According to r²SCAN, O4RuW (P-421m) has a volume of 10.8 Å^3/atom.
According to r²SCAN, half-Heusler ScPdSb (F-43m) has a volume of 21.3 Å^3/atom.
At the SevenNet-0 (machine-learned potential) level, Mo6PbS8 (R-3) (-1.5% biaxial strain in the (0001) plane) shows a volume of 18.8 Å^3/atom. In experiments on unstrained Mo6PbS8 (R-3), the volume is 18.63 Å³/atom (diffraction).
At the GFN1-xTB (tight binding) level, AlIn3N4 (Cm) (-2.25% biaxial strain in the (010) plane) shows a volume of 15.7 Å^3/atom.
According to SevenNet-l3i5 (machine-learned potential), Ce2NiSi3 (P-6m2) (+3% uniaxial strain along [11-20]) has a volume of 19.4 Å^3/atom.
According to MACE-MPA-0 (machine-learned potential), InN2OTa (C2/m) has a volume of 12.4 Å^3/atom.
At the PET-MAD-S 1.6 (machine-learned potential) level, F5MgSb (P21/c) (+0.8% biaxial strain in the (010) plane) shows a volume of 13.8 Å^3/atom.
At the optB88-vdW level, F4LaRb (R-3m) (-0.8% biaxial strain in the (0001) plane) shows a volume of 19.0 Å^3/atom. In experiments on unstrained F4LaRb (Pnma), the volume is 16.84 Å³/atom (295 K, diffraction).
At the r²SCAN level, Li2O6SbTa (R3) (at 9 GPa) shows a volume of 9.9 Å^3/atom.
At the SevenNet-l3i5 (machine-learned potential) level, CsCl-type CdGd (Pm-3m) shows a volume of 27.3 Å^3/atom.
According to GFN1-xTB (tight binding), zinc-blende gallium monophosphide has a volume of 22.5 Å^3/atom. When it is measured, the volume is 20.24 Å³/atom (diffraction).
According to SCAN, CdS2Zn (P3m1) has a volume of 22.1 Å^3/atom.